Calculated properties

With PET-OMat-S (machine-learned potential), we obtain for NiZr3Ge2Si2 in #25 (at 10 GPa) a volume of 16.1 Å³/atom.
Calculations on ScBr2I in #12 (biaxially strained by +1.2% in the (001) plane) with HSE06+D3 yield a volume of 35.4 Å³/atom.
Calculations on Ag5Si in Amm2 with SCC-DFTB (tight binding) yield a volume of 18.9 Å³/atom.
With PBEsol, we obtain for HgAgLiSiS4 in #7 a volume of 21.1 Å³/atom.
With r2SCAN, we obtain for AgScBaSe3 in #11 (biaxially strained by -1.6% in the (001) plane) a volume of 25.7 Å³/atom.
With PBEsol, we obtain for Sn2HgLu in #129 a volume of 23.3 Å³/atom.
Calculations on Ti5HfGe4 in #83 with r2SCAN yield a volume of 16.5 Å³/atom.
Calculations on Sn3Bi2Sb6 in #160 (at 2 GPa) with PET-MAD-S 1.6 (machine-learned potential) yield a volume of 29.7 Å³/atom.
Calculations on C8H6N2O2Te4 in P-1 with r2SCAN+D3(BJ) yield a volume of 14.6 Å³/atom.
Calculations on CsTlCu2Br4 in I222 with HSE06 yield a volume of 37.4 Å³/atom.
With SevenNet-0 (machine-learned potential), we obtain for PbSnZnSe3 in I4mm a volume of 26.4 Å³/atom.
With r2SCAN, we obtain for Ga3Al5Sb7As in R3m a volume of 28.4 Å³/atom.
Calculations on NbTa3Zr2N2 in #99 with r2SCAN+SOC yield a volume of 15.4 Å³/atom.
With PBEsol, we obtain for SnCs2F2Br4 in #12 a volume of 32.6 Å³/atom.
With LDA, we obtain for RhLiSe2 in #166 a volume of 17.6 Å³/atom.
Calculations on strontium hafnium selenide (SrHfSe3) in #38 with r2SCAN yield a volume of 28.4 Å³/atom.
Calculations on Sn4Au2Pd in #166 with r2SCAN yield a volume of 23.0 Å³/atom.
With vdW-DF-cx, we obtain for Sn3S in #25 (biaxially strained by +2% in the (001) plane) a volume of 27.5 Å³/atom.
Calculations on Pd2TeSeS2 in #1 (biaxially strained by +0.5% in the (001) plane) with r2SCAN yield a volume of 23.1 Å³/atom.
Calculations on Cu9Au2PtNi3 in #8 with EAM (force field) yield a volume of 12.7 Å³/atom.
Calculations on V5S4 in #87 (uniaxial [001] strain of -0.5%) with r2SCAN yield a volume of 14.0 Å³/atom. In the lab, unstrained V5S4 (I4/m) shows a volume of 14.47 Å³/atom (diffraction).
With vdW-DF-C09, we obtain for VHfS3Te in #156 a volume of 21.4 Å³/atom.
Calculations on HgZn5Ni8Ge2 in #65 with r2SCAN yield a volume of 12.3 Å³/atom.
With SevenNet-0 (machine-learned potential), we obtain for CdCu2SiO2Te2 in #5 a volume of 20.0 Å³/atom.
Calculations on PtTiO4 in #10 with SCAN+rVV10 yield a volume of 10.6 Å³/atom.
Calculations on Ca2SiTe4 in #74 (Imma configuration, 46% heteroatomic pairs) with MACE-MPA-0 (machine-learned potential) yield a volume of 30.5 Å³/atom.
With r2SCAN+D3(BJ), we obtain for xenon (Xe) in #225 (starting from cubic close packing) a volume of 61.2 Å³/atom.
Calculations on NaSeO4 in #2 with MACE-MPA-0+D3(BJ) (machine-learned potential) yield a volume of 14.4 Å³/atom.
With HSE06, we obtain for GaSr3 in #123 a volume of 42.4 Å³/atom.
Calculations on W2VHfO10 in #8 with PBEsol yield a volume of 13.2 Å³/atom.
Calculations on SnHf3 in #194 with MACE-MPA-0 (machine-learned potential) yield a volume of 21.7 Å³/atom.
Calculations on C14H16Cu2N8S4 in #2 (at 1.5 GPa) with rVV10 yield a volume of 10.1 Å³/atom. Experimentally, C14H16Cu2N8S4 (P-1) at ambient pressure has a volume of 11.05 Å³/atom (100 K, diffraction).